Simulation summary

Within HSEsol, GeSi3C4 (space group Pmn21) is found to have an atomic volume of 10.5 Å^3/atom.

CaCoO₅Rh₂ (space group No. 63) was studied in r2SCAN+U, where its ρ_calc equals 6.59 g cm⁻³ and its energy relative to competing phases equals 64 meV atom⁻¹.

AsKO₇P₂ (space group No. 2) (spin-paired calculation) was studied in DFT-r2SCAN, where its E_f equals -2.07 eV per atom.

zinc blende CSi was studied in the Bethe-Salpeter equation for an X-ray absorption spectrum (on r2SCAN's bands), where its σ_abs at the first C K-edge XAS peak (BSE) equals 2.30 Mb.

AsBC₂ (space group No. 122) was studied in DFT-r2SCAN, where its calculated band gap equals 1.47 eV.

CuMnNi₆ (space group No. 225) was studied in DFT-r2SCAN, where its shear modulus μ equals 85 GPa and its E-modulus equals 222 GPa.

Within an independent-particle absorption spectrum (r2SCAN, shifted to HSE06's gap), Se₂W (space group No. 194) is found to have a calculated absorption onset offset E_onset − Eg of 0.92 eV, a refractive-index anisotropy at 589 nm of 1.129 and an index of refraction at 589 nm of 4.30. Experiment gives it a size of the birefringence of 1.34 (layered, uniaxial, at 1550 nm, optically negative, spectroscopic ellipsometry) and a refractive index of 4.5 (at 589 nm, only one index listed).

C₂MoV (space group No. 194) was studied in DFT-r2SCAN, where its bulk modulus equals 330 GPa.

Within r2SCANh, baddeleyite-type O₂Ti is found to have an ε∞ of 6.37, a lowest Γ-point optical vibrational wavenumber of 135 cm-1 and a highest phonon frequency at Γ with the non-analytical term correction of 872 cm-1. Experimentally, O2Ti (rutile, P42/mnm) has an electronic permittivity of 7.3 (square of refractive index).

Within Boltzmann equation in r2SCAN+rVV10, C₆In₄Te₅ (space group No. 156) (temperature: 300) is found to have a mean phonon Γ/ω at 300 K (r2SCAN BTE) of 1.95 % and a r2SCAN BTE coherent share of κ_lat at 300 K of 1.62 %.

Within DFT-HSE06, O₇Sc₂Si₂ (space group No. 96) is found to have a calculated band gap of 6.56 eV.

a (130)-oriented CaMgS₈Tm₅ surface (space group No. 36) was studied in DFT-r2SCAN, where its surface energy equals 0.69 J m-2.

NbTc₂W (space group No. 225) (spin-orbit: if heavy) was studied in Eliashberg theory (on r2SCAN's linear response, with PBEsol's spin-orbit correction), where its intrinsic coherence length ξ0 (r²SCAN, SOC-corrected where applicable) equals 56 nm, its r2SCAN Fermi-surface spread of the superconducting gap Δk, including any spin-orbit correction equals 52 % and its r2SCAN λ⟨ω²⟩ with spin-orbit correction where applied equals 325 meV².

PSi (space group No. 167) (carriers: electrons) was studied in DFT-HSE06, where its HSE06 conduction-band effective mass in the light-mass direction equals 0.24 m_0, its assured electron density-of-states effective mass (HSE06) equals 3.58 m_0, its electron complexity factor (HSE06) equals 30.4, its assured electron Fermi-surface complexity factor Nv*K* at the HSE06 level equals 30.4, its minimum vertical separation between the two lowest conduction bands near the CBM (HSE06) equals 0.00 eV and its minimum direct CB1–CB2 splitting near the CBM (HSE06, up to 5 eV) equals 0.00 eV.

BaO₆TaTiTl (space group No. 160) was studied in r2SCANh, where its magnetic moment equals 0.00 μ_B/atom.

a (0001)-oriented C₂LiMgO₃TaTi₂ surface (space group No. 160) was studied in DFT-r2SCAN, where its surface energy equals 0.80 J m-2.

Within r2SCAN, averaged at 300 K, over all directions, ordered CdSe₀.₂₅S₀.₇₅ (space group No. 121) is found to have an avg. mh* of 0.87 m_0.

LiO₄Rb₂Ta (space group No. 36) was studied in r2SCANh, where its E_f equals -2.50 eV per atom.

Ga₂LiSbTe₂ (space group No. 119) was studied in r2SCAN+rVV10, where its shear modulus μ equals 18 GPa and its E-modulus equals 48 GPa.

BaLaO₄Pd₂ (space group No. 123) was studied in DFT-r2SCAN, where its calculated band gap equals 0.00 eV.

Within DFT-r2SCAN, Gd₂N₂O₅Ta₂ (space group No. 98) is found to have a maximum local magnetic moment of 6.84 μ_B, a μ_0M_s of 0.00 T and an energy by which FM order is favored over the best competing order of -3 meV per magnetic atom.

Within r2SCAN+rVV10, for the best-conducting or the mean polarisation, AgMgNaPdSb₂ (space group No. 25) is found to have a ħω_p of the lowest plasmon (most conductive polarisation or polarisation average) of 2.15 eV.

Within DFT-r2SCAN, Ge₂Ru₂Sc (space group No. 57) is found to have a maximum zone-center phonon frequency without the nonanalytic correction of 316 cm-1, a lowest optic-mode frequency ω_opt,min of 82 cm-1 and a ν(Sc) for oscillation in unison with its own images of 199 cm-1.

Within HSEsol, Al2Ti2GeO9 (space group C2/c) is found to have a calculated minimum direct band gap of 4.64 eV, a ρ_calc of 4.66 g cm⁻³ and an energy relative to competing phases of 39 meV atom⁻¹.